Calculated properties

compound & space group & system & theory & remark & result & experimental value \\
\hline
monoclinic GeSi$_2$N$_4$ & #11 & (100)-oriented surface, 13.5 Å thick film & PET-MAD-S 1.6 (machine-learned potential) & - & γ$_{surf}$ 2.41 J/m² & - \\
tetragonal BiSi$_2$TaO$_8$ & #119 & - & HSE06@PBE & - & theoretical E$_g$ 3.12 eV & - \\
monoclinic Pb$_6$S$_3$SeTe$_2$ & #10 & In$_{Pb}$ center (next to 4 S and 2 Te), sublattice concentration 1/12 & DFT (PBE) & - & unit cell dimension a 7.592 Å; lattice constant b 4.417 Å; c 10.80 Å; ⟨d$_{NN}$⟩ (dopant site, 6-fold coordination) 3.107 Å; relative variation of the volume per atom -0.610 % & - \\
hexagonal TaMoS$_4$ & #187 & As$_{S}$ center (next to 3 Mo), sublattice concentration 1/16 & PBE+D3(BJ) & doubtful & average DOS within approximately ±0.4 eV of the Fermi level 0.462 states/eV per atom & - \\
rhombohedral ordered Al$_{1.5}$In$_{0.5}$NP & #160 & - & SevenNet-l3i5 (machine-learned potential) & - & C$_{44}$ 27.54 GPa; highest Gamma-point phonon wavenumber of the calculated cell 620.7 cm⁻¹; enthalpy of mixing ΔH$_{mix}$ from the R3m end members Al$_2$NP and In$_2$NP 24.69 meV per atom & - \\
rhombohedral NiCoO$_2$ & #166 & - & DFT (PBEsol) & - & E$_{form}$ -0.94 eV per atom & - \\
orthorhombic GeSe & - & 2D form, 4 monolayers & revPBE & - & theoretical minimum direct band gap 0.894 eV & GeSe (Pnma): smallest direct gap = 1.52 eV (nanostructure, 4 layers, diffuse reflectance) \\
orthorhombic CuCrTiS$_4$ & #74 & - & DFT (r2SCAN) & - & V/N 17.5 Å³/atom & - \\
tetragonal ordered AgIn$_{0.5}$Ga$_{0.5}$Te$_2$ & #82 & - & DFT (PBEsol) & - & Debye temperature Θ$_D$ from the average sound velocity 173.6 K & - \\
AlIn3Sb4 & P-43m & - & MACE-MPA-0 (machine-learned potential) & - & V/N 34.4 Å³/atom & - \\
cubic Laves phase HfW$_2$ & - & - & DFT (PBE) & - & average DOS within approximately ±0.4 eV of the Fermi level 0.442 states/eV per atom & - \\
trigonal ordered TaSe$_{1.5}$S$_{0.5}$ & #156 & - & SevenNet-l3i5 (machine-learned potential) & doubtful: it includes the strain energy of another functional's geometry & E$_{form}$ -0.83 eV per atom & - \\
GeSb$_2$SeTe$_3$ & - & neutral Te$_{Se}$ center in a sheet, relative to the pure elements, supercell of 28 atoms & PET-MAD-S 1.6 (machine-learned potential) & - & energy of formation 0.11 eV & - \\
cubic Ta$_3$Ti & #225 & - & PET-OMAD-S (machine-learned potential) & - & V/N 17.3 Å³/atom & - \\
rhombohedral MoAl$_5$ & #167 & Ga$_{Al}$ center (next to 9 Al and 3 Mo), 10% Ga-doped & DFT (r2SCAN) & - & average DOS within approximately ±0.4 eV of the Fermi level 0.235 states/eV per atom & - \\
YInAlGaO6 & R3 & - & DFT (PBEsol) & - & V/N 11.2 Å³/atom & - \\
cubic Cr$_3$Ga & #223 & Ge$_{Ga}$ center, sublattice concentration 1/8 & TPSS & - & average DOS within approximately ±0.4 eV of the Fermi level 0.672 states/eV per atom & - \\
monoclinic ZrSnS$_2$Se$_2$ & #10 & - & PBE+D3(BJ) & - & E$_{form}$ -0.94 eV per atom & - \\
rhombohedral MgSiN$_2$ & #160 & (11$\bar{2}$0)-oriented surface, 7.7 Å thick film & DFT (PBEsol) & - & electron affinity χ 3.29 eV & - \\
orthorhombic TiWSi$_4$ & #22 & (110)-oriented surface, 6.1 Å thick film & DFT (PBEsol) & - & average distance from each atom to its closest neighbor 2.444 Å; distance between the top and bottom atomic planes of the slab 5.489 Å; separation of the closest pair of atoms 2.359 Å & - \\
tetragonal CuCd$_2$ScS$_4$ & #121 & - & SCAN & doubtful: it includes the strain energy of another functional's geometry & E$_{form}$ -1.04 eV per atom & - \\
rhombohedral Au$_5$Sb & #155 & - & DFT (PBE) & doubtful & average DOS within approximately ±0.4 eV of the Fermi level 0.285 states/eV per atom & - \\
rhombohedral PbMgSeTe & #160 & (11$\bar{2}$0)-oriented surface, 6.4 Å thick film & DFT (PBE) & - & γ$_{surf}$ 0.43 J/m² & - \\
monoclinic ordered Cs$_{0.5}$K$_{0.5}$Cl & #12 & - & DFT (LDA) & - & direction-averaged optical dielectric constant 2.985; isotropically averaged refractive index n(λ → ∞) 1.728 & - \\